{"formula": "defect chalcopyrite HgGa₂Se₄", "sg": "I4̄", "case": "biaxially strained by -1% in the (001) plane", "xc": "DFT-r2SCAN", "electron effective mass [m_e]": 0.14}
{"formula": "ordered Ba₀.₅Sr₀.₅TiO₃", "sg": "R3m", "case": "biaxially strained by -1.6% in the (0001) plane", "xc": "DFT-PBE", "theoretical band gap [eV]": 2.25, "experimental value": "Ba0.5Sr0.5TiO3 (alloy, Pm-3m): optical gap = 3.05 eV (film, spin-coated at 5500 rpm on Si, annealed at 850 C, Tauc plot from reflectance)"}
{"formula": "K₂GeAs₂", "sg": "Ibam", "case": "biaxially strained by +2% in the (001) plane", "xc": "DFT-PBEsol", "theoretical band gap [eV]": 0.79}
{"formula": "CSiO₄", "sg": "F222", "xc": "SevenNet-0+D3(BJ) (machine-learned potential)", "volume [Å³/atom]": 10.6}
{"formula": "L11 CoPt", "sg": "R-3m", "case": "spins ferromagnetic", "xc": "DFT-PBE", "volume [Å³/atom]": 13.6, "experimental value": "CoPt (P4/mmm): volume = 13.34 Å³/atom (diffraction)"}
{"formula": "Cs₂SnCdI₆", "sg": "P4/m", "case": "ε_biax = +1.5% in the (100) plane, all other strains zero", "xc": "SevenNet-0 (machine-learned potential)", "energy relative to the unstrained cell [meV/atom]": 2.415, "mean in-plane stress, positive in tension [GPa]": 0.546}
{"formula": "Sr₃HfTi₂O₉", "sg": "P4/mmm", "case": "ε_biax = +2% in the (001) plane, all other strains zero", "xc": "rVV10", "theoretical smallest direct gap [eV]": 2.039}
{"formula": "Pd₃Fe", "sg": "C2/m", "xc": "EAM (force field)", "lowest optical phonon at the zone centre (negative if imaginary) [cm⁻¹]": 96.13}
{"formula": "Ga₈P₃NAs₄", "sg": "R3m", "case": "biaxially strained by +0.75% in the (0001) plane", "xc": "DFT-PBEsol", "lattice constant a [Å]": 7.739, "lattice constant c [Å]": 18.81, "density [g/cm³]": 4.925, "mean distance to the nearest neighbour [Å]": 2.269, "shortest distance from As to its first shell of neighbours [Å]": 2.387, "longest distance from As to its first shell of neighbours [Å]": 2.475}
{"formula": "ordered Zr₀.₂₅Ti₀.₇₅O₂", "sg": "Cm", "case": "ε_biax = +3% in the (010) plane, all other strains zero", "xc": "rigid-ion Morse (force field)", "energy relative to the unstrained cell [meV/atom]": 27.82, "mean in-plane stress, positive in tension [GPa]": 11.22}
{"formula": "Ba2OsInO6", "sg": "Fm-3m", "xc": "DFT-HSE06", "remark": "not the ground state", "magnetic moment [μB/atom]": 0.30}
{"formula": "TaS₂", "case": "free-standing 2D crystal, +2% in-plane biaxial strain", "xc": "MS2", "remark": "doubtful", "energy relative to the unstrained cell [meV/atom]": 9.323}
{"formula": "BaAl2TiO6", "sg": "P4/mmm", "xc": "DFT-PBEsol", "theoretical smallest direct gap [eV]": 0.882}
{"formula": "ordered IrNiSi₀.₅Ge₀.₅", "sg": "P3m1", "xc": "DFT-PBE", "volume [Å³/atom]": 13.1}
{"formula": "ZnSiN₂", "sg": "R3m", "xc": "PBE+D3(BJ)", "hole mass (harmonic mean over directions) [m_e]": 0.646, "shear modulus (Hill average) [GPa]": 93.26, "Young's modulus (Hill average) [GPa]": 237.9, "elastic constant C11 [GPa]": 322.8, "elastic constant C12 [GPa]": 108.8}
{"formula": "ferroelectric orthorhombic HfO₂", "case": "at 2.5 gigapascals", "xc": "DFT-PBEsol", "volume [Å³/atom]": 10.8, "experimental value": "HfO2 (P21/c) at ambient pressure: volume = 11.53 Å³/atom (diffraction)"}
{"formula": "ordered In₀.₄Ga₀.₄Al₀.₂N", "sg": "I4̄m2", "xc": "DFT-r2SCAN", "electron effective mass [m_e]": 0.14}
{"formula": "ZrSi₄C₃Ge₂", "sg": "R3m", "xc": "r2SCAN+rVV10", "density of states within about 0.2 eV of the Fermi level [states/eV per atom]": 0.291}
{"formula": "CoNiGeSi", "sg": "Pmc2₁", "xc": "DFT-PBEsol", "density of states within about 0.2 eV of the Fermi level [states/eV per atom]": 0.349}
{"formula": "MgLaYO4", "sg": "I4mm", "xc": "DFT-PBEsol", "theoretical band gap [eV]": 2.70}
{"formula": "BaSnO₂", "sg": "P4/nmm", "xc": "HSE06@PBE", "theoretical band gap [eV]": 2.51}
{"formula": "Pd", "sg": "I4/mmm", "xc": "revPBE", "remark": "doubtful: it includes the strain energy of another functional's geometry", "energy relative to the hcp structure [meV/atom]": 9.25}
{"formula": "FeV₂P₂O₁₀", "sg": "P2₁/c", "xc": "DFT-r2SCAN", "magnetic moment [μB/atom]": 0.40}
{"formula": "fcc Ir", "sg": "Fm-3m", "xc": "DFT-PBE", "lattice constant a [Å]": 3.870, "density [g/cm³]": 22.02, "mean distance to the nearest neighbour [Å]": 2.737, "shortest distance from Ir to another atom [Å]": 2.737, "experimental value": "a = 3.839 Å, density = 22.4 g/cm³ (from specific gravity)"}
{"formula": "ordered Na₀.₅Li₀.₅MoO₂", "sg": "C2/m", "case": "biaxially strained by -0.8% in the (100) plane", "xc": "DFT-PBEsol", "volume [Å³/atom]": 9.7}
{"formula": "VNbO₄", "sg": "Pmma", "case": "spins antiparallel between neighbouring (010) planes", "xc": "DFT-HSE06", "largest spin moment on one atom [μB]": 1.562}
{"formula": "BiNiTiO5", "sg": "P-1", "xc": "PBE+U", "volume [Å³/atom]": 14.0}
{"formula": "perovskite KZnF3", "sg": "Pm-3m", "xc": "rSCAN", "remark": "doubtful", "hole mass (harmonic mean over directions) [m_e]": 1.135}
{"formula": "NbWS3Se", "sg": "C2/m", "case": "+1.5% biaxial strain in the (100) plane", "xc": "PBE+D3(BJ)", "longest distance from Se to its first shell of neighbours [Å]": 2.584, "strain normal to the (100) plane [%]": -0.367}
{"formula": "Ga₂AlP₃", "sg": "Imm2", "xc": "DFT (LDA)", "density [g/cm³]": 3.635, "mean distance to the nearest neighbour [Å]": 2.338}
{"formula": "Sr₂HfRuO₆", "sg": "I4/m", "xc": "DFT-HSE06", "largest spin moment on one atom [μB]": 1.560}
{"formula": "Pb2ZrHfO6", "sg": "P4/mmm", "case": "at 9 GPa", "xc": "DFT-PBE", "lattice constant a [Å]": 5.800, "lattice constant c [Å]": 4.100, "density [g/cm³]": 9.392, "mean distance to the nearest neighbour [Å]": 2.216, "shortest distance from Hf to its first shell of neighbours [Å]": 2.043, "longest distance from Hf to its first shell of neighbours [Å]": 2.050}